## Na3La2TiS6 [C2/m]
r2SCAN results
atomic volume: 23.4 Å³ per atom

## TbCuS2 [P21/c]
r2SCAN results
atomic volume: 18.6 Å³ per atom
experiment: volume 18.56 Å³/atom (diffraction)

## MgCuAl [Amm2]
r2SCAN results
atomic volume: 15.7 Å³ per atom

## Pt2ZnGa [P4/mmm]
r2SCAN results
atomic volume: 14.4 Å³ per atom

## CoNiIr2 [I-4m2]
r2SCAN results
atomic volume: 12.5 Å³ per atom

## Rb2NbS3 [P-1]
r2SCAN+rVV10 results
atomic volume: 31.4 Å³ per atom

## Rh5Sn2Ge [Pbam]
r2SCAN results
atomic volume: 15.3 Å³ per atom

## La3Pt2Au4 [C2/m]
r2SCAN results
atomic volume: 23.7 Å³ per atom

## SrAgGaAl2 [Imm2]
r2SCAN results
atomic volume: 21.5 Å³ per atom

## LiYO2 [Pnma]
r2SCAN results
atomic volume: 12.4 Å³ per atom
experiment: LiYO2 (P21/c): volume 12.87 Å³/atom (diffraction)

## C8H14Cu2N6O5 [C2/c]
r2SCAN+rVV10 results
atomic volume: 8.8 Å³ per atom

## ScVCl6 [C2/c]
r2SCAN+U+rVV10 results
atomic volume: 24.3 Å³ per atom

## MgTiV(PO4)3 [Cc]
r2SCAN+U results
atomic volume: 12.0 Å³ per atom

## Fr2AgScF6 [Fm-3m]
r2SCAN results
atomic volume: 18.6 Å³ per atom

## Sc2MgCo2 [Immm]
r2SCAN results
atomic volume: 17.0 Å³ per atom

## BaCaAu2In2 [P-3m1]
r2SCAN results
atomic volume: 27.5 Å³ per atom

## NiGa2O4 [R3m]
r2SCAN+U results
atomic volume: 10.2 Å³ per atom

## SrYSe2 [R-3m]
r2SCAN+rVV10 results
atomic volume: 26.4 Å³ per atom

## BaPu2Se4 [Cmcm]
r2SCAN+rVV10 results
atomic volume: 30.4 Å³ per atom

## KGdThTe6 [Amm2]
r2SCAN+rVV10 results
atomic volume: 35.8 Å³ per atom

## AcBiOS2 [P4/nmm]
r2SCAN results
atomic volume: 24.2 Å³ per atom

## CuTi2S4 [R-3m]
r2SCAN results
atomic volume: 17.6 Å³ per atom
experiment: volume 17.72 Å³/atom (293 K, diffraction)

## AgCuRhO4 [Imma]
r2SCAN+U results
atomic volume: 12.0 Å³ per atom

## CsTl2U3Se8 [Cm]
r2SCAN+rVV10 results
atomic volume: 35.8 Å³ per atom

## Sr10Mg5W3Mo2O30 [I4/m]
r2SCAN results
atomic volume: 12.3 Å³ per atom

## Ca2CeBr6 [C2/m]
r2SCAN+rVV10 results
atomic volume: 33.2 Å³ per atom

## Rh12Si5 [I4/m]
r2SCAN results
atomic volume: 13.5 Å³ per atom

## La6Ir2Te3Se [C2/m]
r2SCAN+rVV10 results
atomic volume: 30.7 Å³ per atom

## Rb2PuCl6 [P63mc]
r2SCAN+rVV10 results
atomic volume: 29.6 Å³ per atom
experiment: volume 31.11 Å³/atom (diffraction)

## Fe3NiAl4 [P4/mmm]
r2SCAN results
atomic volume: 12.6 Å³ per atom

## TiRuRhSb [I-4m2]
r2SCAN results
atomic volume: 15.5 Å³ per atom

## Hf2Ru5B4 [Pbam]
r2SCAN results
atomic volume: 11.8 Å³ per atom